Formula	Symmetry	Case	Method	Remark	Result	experimental value
rock-salt niobium(IV) carbide	-	-	GGA-PBEsol	-	density 7.91 g/cm^3; density of states at the Fermi level 0.36 per eV per atom	density 7780 kg/m³ (298 K)
orthorhombic Cs2PtGe	Cmcm, orthorhombic	-	a learned potential, on a structure that the potential relaxed and DFT didn't	-	mean atomic volume of the structure optimised with a machine-learned potential and not with DFT 50.32 Å³ per atom; E_f (MLIP energy and geometry, not DFT-relaxed) -0.199 eV/atom; ΔE_MLIP vs. competing phases (MLIP-relaxed, not DFT-relaxed) 50 meV atom⁻¹	-
trigonal Li4Mg2ON2	P-3m1, trigonal	-	r²SCAN	-	formation enthalpy -1.14 eV/atom	-
triclinic Hg3HfCl6	P-1, triclinic	-	rev-vdW-DF2	-	computed direct band gap 1.85 eV	-
rhombohedral LiMgN (lithium magnesium nitride)	R-3m, rhombohedral	-	HSE	-	computed direct band gap 2.73 eV	LiMgN (alloy, Fm-3m): band gap 3.3 eV
orthorhombic BaCdTe2	Pnma, orthorhombic	-	r²SCAN	-	average volume per atom 37.8 Å³ per atom	-
2H-TaS2	P63/mmc	-	optB86b-vdW	-	average volume per atom 19.1 Å³ per atom	volume 19.18 Å³/atom (diffraction)
Ge2Sb2Se3S2	P-3m1	-	HSE	-	computed direct band gap 0.88 eV; computed E_gap with SO coupling 0.81 eV	-
monoclinic AcGaO	P2_1/m, monoclinic	wavelength: 1064, thickness: 10	r²SCAN, for the best-conducting or the mean polarisation	above a zero of ε1 at 1.30 eV that is too damped to count	E_pl of the lowest plasmon mode (best-conducting or average polarization) 10.44 eV	-
orthorhombic ordered Ba0.125Ca0.875BrF	Pmm2, orthorhombic	-	DD-r²SCANH with spin-orbit coupling	-	computed bandgap energy 7.27 eV	-
tetragonal Ag3CuS2	I4_1/amd, tetragonal	-	r²SCAN	without LO-TO splitting	ω_max(Γ) 376 cm⁻¹	-
Y3MgN	Pm-3m	-	GGA-PBEsol	-	density 4.52 g/cm^3; density of states at the Fermi level 1.00 per eV per atom	-
cubic Na3AgBr4	Pm-3m, cubic	element: Ag	PBEsol, harmonic	-	minimum PBEsol ω_opt at Γ (< 0 if imaginary) 33 cm⁻¹; PBEsol maximum zone-center phonon frequency without the nonanalytic term 167 cm⁻¹; min ω_ph(q) over cell-doubling q (PBEsol, < 0 if imaginary) -40 cm⁻¹; PBEsol frequency of the most unstable phonon mode (negative, or 0 if no mode is unstable) -40 cm⁻¹; maximum lattice vibrational frequency at the PBEsol level 207 cm⁻¹	-
2H-LiNbS2	-	carriers: both	a calculation of masses (PBEsol's bands fitted to HSE06's, with spin-orbit coupling only for holes)	-	valence-band N_v*K* at the HSE06 level 1; assured valence-band Fermi surface complexity factor N_v*K* from HSE06 1; minimum vertical separation between the two highest valence bands near the VBM (HSE06) 0.75 eV	-
rhombohedral V6Al2H3	R32, rhombohedral	-	r²SCAN	-	computed bandgap energy 0.00 eV	-
trigonal ordered MoTe1.5Se0.5	P3m1, trigonal	-	HSE	-	computed direct band gap 1.13 eV	-